Calculated properties

Compound; Symmetry; Case; Method; Remark; Result; observed
Lu; P63/mmc; -; DFT (PBEsol); -; atomic volume 27.5 Å3/atom; volume = 29.50 Å³/atom (diffraction)
Pb₂AlTaO₆; P4/mmm, #123; N-on-O substitution (next to 1 Al and 1 Ta), 1 in 18; DFT (PBE); doubtful: the moment doesn't fit the electron count, so bands are partly filled on this k-mesh; "total spin magnetic moment of the cell 0.832 Bohr magnetons; largest local magnetic moment (spin contribution) 0.352 Bohr magnetons"; -
trigonal selenium; P3₂21, #154; neutral Li interstitial, 27-atom cell; PBE+D3(BJ); -; maximum host-atom displacement 0.268 Å; -
half-Heusler DyPtBi; -; -; PBE+U; -; net magnetization 1.63 μB/atom; -
YIn₂Ga₃N₆; P31m, #157; -; GFN1-xTB (tight binding); -; atomic volume 13.0 Å3/atom; -
α-Ga2O3; R-3c; (0001) surface, 6.7 Å film; r²SCAN+rVV10; -; ionization energy 7.28 eV; -
α-molybdenum trioxide; Pnma, #62; -; r²SCAN+rVV10; -; hole effective mass (harmonic mean over directions) 1.627 mₑ; -
TiGeO₄; Cmmm, #65; -; DFT (r2SCAN); -; atomic volume 9.9 Å3/atom; -
stumpflite (PtSb); -; (101̄0)-oriented surface, 14.6 Å film; DFT (PBE); -; calculated VBM–CBM gap 0.00 eV; bulk PtSb (B8_1, P63/mmc): band gap = 0 eV (a metal, no gap)
ordered Sb₂Se₀.₅Te₂.₅; P2/m, #10; Si-on-Sb substitution (next to 2 Se and 4 Te), 25% Si; rev-vdW-DF2; -; "length of lattice vector a 7.188 Å; lattice parameter b 4.148 Å; lattice parameter c 10.36 Å; ⟨d_NN⟩ (dopant site, 6-fold coordination) 2.875 Å; ΔV/V (per-atom volumes) -5.744 %"; -
Ga₅InN₆; P3m1, #156; Pb-on-Ga substitution (site 1 of 5), 1 in 15; PBE+D3; doubtful: the moment doesn't fit the electron count, so bands are partly filled on this k-mesh; "total spin magnetic moment of the cell 0.875 Bohr magnetons; largest local magnetic moment (spin contribution) 0.217 Bohr magnetons"; -
AuIn₂(100) slab; P4/nmm, #129; 5.3 Å film; DFT (PBE); -; surface energy σ 0.48 J/m2; -